Calculations on Au9Ag2NiIn3 [P3m1] with GGA-PBEsol (remark: doubtful: it includes the strain energy of another functional's geometry) yield a heat of formation of 0.02 eV atom⁻¹. With GGA-PBE, we obtain for AuCuSnBi [P3m1] an average volume per atom of 23.0 Å³ per atom. Calculations on rock-salt ferrous oxide (relaxed from R-3m) with GGA-PBE yield a density of states within about 0.2 eV of the Fermi energy of 0.680 states/eV per atom, a DOS spin polarization near E_F of -99.42 %, a largest on-site spin moment of 3.618 Bohr magnetons and an energy relative to the rock-salt phase of 0.03 meV atom⁻¹. In the lab, FeO (Fm-3m) shows an ordered moment of 4.03 μB (for Fe, for the composition Fe₀.₉₉O, at 8 K, by neutron diffraction, on a powder). With optB86b-vdW, we obtain for Cr2CoPb [Fm-3m] (at the lattice parameters of Cr2CoGa) a magnetic moment per atom of 0.52 μB/atom. With GW (G0W0@PBE), we obtain for Ge2SSe [P21/m] a theoretical band gap of 1.24 eV. In the lab, Ge2SSe (alloy, Pnma) shows a band gap of 1.28 eV (optical absorption). Calculations on Hf2TiN3 [C2/m] (uniaxial [001] strain of -2%) with PET-OMAD-S (machine-learned potential) yield an average volume per atom of 10.7 Å³ per atom. With GGA-PBEsol, we obtain for HfTa3C4 [C2/m] (under biaxial strain of +1% in the (100) plane) a density of states within about 0.2 eV of the Fermi energy of 0.294 states/eV per atom, an energy relative to the unstrained structure of 4.322 meV atom⁻¹ and an avg. in-plane stress (+ = tension) of 6.134 GPa. With PBE+D3(BJ), we obtain for GaB5N4P2 [Amm2] (remark: doubtful) a reciprocal of the direction-averaged inverse hole effective mass of 0.490 m0. Calculations on MnCo6Pt [P4/mmm] (under biaxial strain of +1.5% in the (100) plane) with GGA-PBE yield a magnetic moment per atom of 1.43 μB/atom. With GGA-PBEsol, we obtain for CoZnOS [P3m1] (under biaxial strain of -1.2% in the (0001) plane) a strain component in the direction normal to (0001) of 0.885 %. Calculations on Be2LiZnAl2 [Pm] with GGA-PBE yield a mean Li-site bond distance (CN = 11) of 2.677 Å. With GGA-PBEsol, we obtain for wurtzite beryllium selenide (under biaxial strain of -1.5% in the (0001) plane) an energy relative to the unstrained structure of 4.856 meV atom⁻¹ and an avg. in-plane stress (+ = tension) of -3.056 GPa. With LDA, we obtain for zinc-blende aluminum arsenide (uniaxial [111] strain of -2%) a theoretical min. direct gap of 1.614 eV. As measured, unstrained AlAs (zincblende, F-43m) has a smallest direct gap of 3.02 eV (300 K). With HSE06@PBE, we obtain for a sheet of BiSbI6 an ionisation energy of 6.55 eV. Calculations on La4Y2O9 [R3] (under biaxial strain of -1% in the (0001) plane) with GGA-PBEsol (remark: without LO-TO splitting) yield a highest phonon wavenumber at q = 0 (without LO–TO splitting) of 553 cm-1. Calculations on SnTiO3 [Amm2] (under 5 GPa) with r²SCAN yield a reciprocal of the direction-averaged inverse hole effective mass of 0.448 m0. With GGA-PBE, we obtain for Cu2SSe [P-6m2] (at 6 GPa) a lattice parameter a of 3.846 Å, a length of lattice vector c of 16.55 Å, a density ρ of 5.595 g/cm^3 and an average nearest-neighbor distance of 2.261 Å. Calculations on aluminum nitride (AlN) [P63/mmc] with GGA-PBEsol (remark: doubtful: it includes the strain energy of another functional's geometry) yield an energy relative to wurtzite of 270.7 meV atom⁻¹. Calculations on L12 ScGa3 [Pm-3m] with r²SCAN yield a lattice parameter a of 4.075 Å, a density ρ of 6.236 g/cm^3 and an average nearest-neighbor distance of 2.881 Å. As measured, it has a = 4.095 Å (diffraction). Calculations on TaWTe4 [P-6m2] with LAK (remark: doubtful: it includes the strain energy of another functional's geometry) yield a heat of formation of -0.11 eV atom⁻¹. Calculations on In2AlAs3 [P3m1] with SevenNet-l3i5+D3(BJ) (machine-learned potential) yield a stiffness matrix element C44 of 20.15 GPa, an isotropic Poisson ratio (VRH) of 0.324, a Vickers hardness predicted by an empirical model of 3.586 GPa, an isotropic aggregate V_P of 4.267 km s⁻¹, an aggregate shear-wave velocity V_S of 2.179 km s⁻¹ and a Debye temperature from elastic constants of 243.4 K. Calculations on WCo3Si8 [Cmmm] with GGA-PBE yield a density of states within about 0.4 eV of the Fermi energy of 0.473 states/eV per atom. With MACE-MPA-0 (machine-learned potential), we obtain for NbZrAlN3 [I4mm] a heat of formation of -1.18 eV atom⁻¹. With B3LYP, we obtain for In2AlAs2Sb [P3m1] (remark: doubtful: the run may have ended in a false, metastable or unconverged electronic or spin state) a theoretical min. direct gap of 0.418 eV.